Calculated properties

compound & symmetry & case & functional & remark & result & experiment \\
\hline
SrAu2GaSn & I-4m2 & - & r2SCAN+SOC & - & DOS near EF (about ±0.2 eV) 0.402 states/eV per atom & - \\
HfIrAs & F-43m & on the lattice of TiIrAs & PBE0 & - & computed band gap 1.67 eV & - \\
Na2CdZn3AlGaS8 & No. 1 & - & TM & - & electron band mass 0.23 m_e & - \\
ScHAt2 & No. 194 & fixed YHAt2 cell & DSH & - & computed direct gap Eg,dir 3.133 eV & - \\
TaPtAl & No. 74 & - & EAM (force field) & - & K0 152 GPa & - \\
Zn3CoN & No. 123 & +2% axial strain along [001] at fixed cross-section & r²SCAN & - & net magnetic moment μ 0.19 μ_B/atom & - \\
In2Ga2AsSb2P & No. 6 & - & DFT-LDA & - & V/N 26.9 Å³ per atom & - \\
SnCu & No. 191 & - & GGA-PBEsol & - & DOS near EF (about ±0.2 eV) 0.395 states/eV per atom; directionally averaged bare plasma frequency 6.314 eV; in-plane Drude plasma frequency 6.389 eV; intraband plasma frequency ωp (E ∥ c) 6.162 eV; ⟨ρλ⟩ (orientational average) 11.62 10⁻¹⁶ Ω m²; basal-plane resistivity scaling figure of merit (ρ0λ) 11.43 10⁻¹⁶ Ω m² & - \\
Al6PAs5 & P-4m2 & - & r²SCAN & without LO-TO splitting & top zone-centre optical mode 441 cm⁻¹ & - \\
Li3BiS4 & No. 121 & - & GGA-PBEsol & without LO-TO splitting & top zone-centre optical mode 402 cm⁻¹ & - \\
Heusler TiCo2Ga & - & - & GGA-PBEsol & - & net magnetic moment μ 0.25 μ_B/atom & net moment 0.188 μB/atom \\
AgTlSSe & No. 24 & - & r²SCAN & - & mass per unit volume 6.421 g/cm3; mean nearest-neighbour (NN) spacing 2.576 Å; unit cell dimension a 5.958 Å; b 6.122 Å; c lattice constant 12.01 Å; average Ag-site bond length (4 nearest neighbors) 2.596 Å & - \\
LaRuCuB2 & No. 119 & - & r²SCAN & - & mass per unit volume 7.367 g/cm3; mean nearest-neighbour (NN) spacing 2.303 Å; unit cell dimension a 3.640 Å; c lattice constant 11.06 Å; average Cu-site bond length (4 nearest neighbors) 2.108 Å & - \\
In4NPAs2 & No. 160 & uniaxial [1-100] strain of +1% & SevenNet-0 (machine-learned potential) & - & lowest ω_opt(Γ) (< 0 if imaginary) 23.58 cm⁻¹ & - \\
ZnSiN2 & I-42d & - & TASK & - & reciprocal of the direction-averaged inverse hole effective mass 1.217 m_e & - \\
Sr2Cu2HgO2Se2 & No. 139 & - & GGA-PBEsol & - & E_f -1.14 eV/atom & - \\
KAgN2S6 & No. 160 & - & r2SCAN+SOC & - & DOS near EF (about ±0.4 eV) 0.350 states/eV per atom & - \\
BaCaPtAl & R3m & - & mBEEF & - & V/N 33.8 Å³ per atom & - \\
alpha-Ge3N4 & - & +2.4% axial strain along [11-20] at fixed cross-section & HSE & - & computed direct gap Eg,dir 3.503 eV & - \\
Nb5Re & No. 123 & - & r2SCAN+rVV10 & - & DOS near EF (about ±0.4 eV) 0.875 states/eV per atom & - \\
MnCd3Se4 & No. 111 & fixed MnHg3Se4 cell & r2SCAN+rVV10 & - & net magnetic moment μ 0.00 μ_B/atom & - \\
NbRh3Ga2 & No. 123 & - & GGA-PBEsol & - & K0 229 GPa & - \\
TaPt3Zn2 & P4/mmm & - & HSE & - & K0 201 GPa & - \\
TaMnIrAl & No. 216 & - & MACE-MPA-0 (machine-learned potential) & - & K0 235 GPa & - \\